Formula & Symmetry & Theory & Estimated Stokes shift for trivalent cerium [eV] & Estimated spectral width of each of the two luminescence bands of trivalent cerium at 300 K [meV] \\
\hline
Cs3LaH6 & Fm-3m, no. 225 & an estimate of Ce³⁺'s light (PBEsol ΔSCF and a learned potential's force constants) & 0.29 & 332 \\
Cs2CaH2F2 & I4/mmm, no. 139 & an estimate of Ce³⁺'s light (PBEsol ΔSCF and a learned potential's force constants) & 0.27 & 260 \\